Calculated properties

| formula | symmetry | case | experiment | method | remark | result |
|---|---|---|---|---|---|---|
| GeS | - | neutral S vacancy defect (VS) in a sheet, 32-atom cell | - | PBE | doubtful | electron affinity 3.76 eV |
| orthorhombic platinum nickel silicide (PtNiSi<sub>2</sub>) | Pmc2<sub>1</sub>, #26 | (010) slab, 17.6 Å film | - | PBEsol | - | work function 4.60 eV |
| Th2N2Se | I4/mmm | neutral Se vacancy, 25-atom cell | - | r²SCAN | - | mean outward shift of the defect site's first shell of neighbours -0.013 Å; largest shift of a host atom 0.059 Å |
| monoclinic GaAl<sub>3</sub>B<sub>2</sub>AsP<sub>5</sub> | Cm, #8 | - | - | PET-OMat-S (machine-learned potential) | - | energy of formation -0.31 eV per atom |
| rhombohedral indium gallium telluride (InGaTe<sub>2</sub>) | R-3m, #166 | substitutional Pb impurity at the In site (PbIn), 1 in 7 | - | optB88-vdW | - | density of states within about 0.4 eV of the Fermi level 0.393 states/eV per atom |
| BAs | I-4m2 | neutral B vacancy, under -0.8% of biaxial strain in the (001) plane, 32-atom cell | undoped BAs (cubic (zinc blende), F-43m): band gap 1.82 eV (single crystal, 300 K, UV-visible absorption) | PBE | doubtful: the moment doesn't fit the electron count, so bands are partly filled on this k-mesh | theoretical widest gap near the Fermi level 0.634 eV; theoretical gap between filled and empty levels 0.000 eV |
| RuCo4Si10 | C2/m | Fe substituting for Co (site 1 of 2), 1 in 8 | - | r2SCAN+rVV10 | - | substitution energy 0.90 eV |
| Ru2N | R-3m | (11-20) surface, 6.8 Å film | - | PET-OMat-S (machine-learned potential) | - | surface energy 1.71 J/m² |